First-principles data

Crystal, Symmetry, Theory, Theoretical E_gap [eV], lab value
ruthenium monosilicide, #216, PBEsol, 0.31, RuSi (P213): band gap = 0.31 eV (activated resistivity)
calcite-type gallium borate, -, HSE06, 5.73, -
ScInSi2O7, #12, HSE06, 5.44, -
SnO2, Fd-3m, LDA, 1.74, "SnO2 (rutile, P42/mnm): band gap = 3.7 eV"